Calculated properties

Al₃As₂Sb [Imm2] ([100]–[001] shear strain: +2.25%) was studied in B3LYP, where its calculated smallest valence-to-conduction band gap at the same k-point equals 2.523 eV.
carbon [Fd3̄m] (at a pressure of 2 GPa) was studied in PBE0, where its calculated smallest valence-to-conduction band gap at the same k-point equals 7.853 eV. When C (Fd-3m) at ambient pressure is measured, the smallest direct gap is 7.3 eV (ultraviolet reflectance with Kramers-Kronig analysis).
Within HSE06@PBE, Sb2O3 [Pccn] (+1.5% biaxial strain in the (001) plane) is found to have a calculated smallest valence-to-conduction band gap at the same k-point of 3.034 eV. Experimentally, unstrained Sb2O3 (orthorhombic, Pccn) has an optical gap of 3.3 eV.
Within HSE06@PBE, zinc monosulfide [P3m1] (uniaxial strain ε = +2.4% along [11̄00]) is found to have a calculated smallest valence-to-conduction band gap at the same k-point of 3.215 eV. As measured, unstrained ZnS (zincblende, F-43m) has a band gap of 3.54 eV (300 K, direct).
ScGe2SbTe5 [P3m1] (+2% biaxial strain in the (0001) plane) was studied in rev-vdW-DF2, where its calculated smallest valence-to-conduction band gap at the same k-point equals 0.388 eV.
InGaS₂ [P6̄m2] (+1% isotropic strain within the (0001) plane) was studied in PBE+D3(BJ), where its calculated smallest valence-to-conduction band gap at the same k-point equals 0.848 eV.
Pb₃CdTe₄ [Imma] was studied in B3LYP, where its calculated smallest valence-to-conduction band gap at the same k-point equals 1.654 eV.
Within LDA (VWN), SnGeO₂ [P4/nmm] (+1.6% isotropic strain within the (001) plane) is found to have a calculated smallest valence-to-conduction band gap at the same k-point of 1.845 eV.